DFT results

DFT (PBE) run on Pt2Pd3, (100) film, about 8 Å thick ({211} on the underlying cubic axes), with Ni for the outermost Pd finished: density of states within about 0.2 eV of the Fermi level = 1.742 states/eV per atom, spin polarisation near the Fermi level = -37.67 %, largest spin moment on one atom = 0.919 μB
hybrid DFT (HSE06) run on WMoSe2S2 (P-6m2) finished: calculated widest gap near the Fermi level = 1.513 eV, calculated gap between filled and empty levels = 1.513 eV; vs experiment: WMoSe2S2 (alloy, P63/mmc): optical gap 1.74 eV (nanostructure, UV-Vis absorbance)
DFT (r2SCAN) run on antifluorite Li2Se (Fm-3m) finished: energy of formation = -1.4 eV/atom; vs experiment: formation enthalpy -442.3 kJ/mol (calorimetry)
DFT (r2SCAN) run on HfO2 (Pbca), (001)-oriented surface, 15.1 Å slab finished: electron affinity = 3.7 eV; vs experiment: HfO2 (phase not stated): electron affinity 2.5 eV
PET-OMat-S (machine-learned potential) run on PbSbO2Cl (Cmcm), (100)-oriented surface, 5.7 Å slab finished: surface energy = 0.4 J/m2
DFT (PBE) run on Ti2SnO6 (C222) (remark: doubtful) finished: hole mass (harmonic mean over directions) = 2.795 m_e
r2SCAN+rVV10 run on WMoSeTe2S (P3m1) finished: calculated band gap = 0.6 eV
DFT (PBE) run on Cu3Au-type HfIr3 finished: density of states within about 0.4 eV of the Fermi level = 0.717 states/eV per atom
DFT (PBEsol) run on Pd6NiPtGe4Si4 (Cm) finished: volume = 15 Å³/atom
DFT (r2SCAN) run on Ga3Al3As4P2 (P1) finished: energy of formation = -0.6 eV/atom
DFT (PBE) run on LiCl, slab model of the (110) surface, approx. thickness 7 Å, Cu instead of the outermost Li finished: electron affinity = 4.1 eV
DFT (PBEsol) run on Cu2TlSe2 (I4/mmm) finished: volume = 20 Å³/atom
DFT (r2SCAN) run on fluorite-type Al2Cu, (111)-oriented surface, 9.9 Å slab finished: work function = 4.2 eV
PBE+D3(BJ) run on Mo4S5SeTe2 (P3m1), neutral Se-on-S antisite (site 5 of 5), 36-atom cell, from the pure elements finished: defect formation energy = 0.4 eV
DFT-LDA run on BAlSb2 (R3m), (11-20)-oriented surface, 4.0 Å slab finished: ionization energy = 5.3 eV
revTPSS run on SnPtSe4 (Imma), Fe-for-Pt substitution, 1 of 4 replaced finished: net spin moment of the cell = 1.974 μB, largest spin moment on one atom = 1.885 μB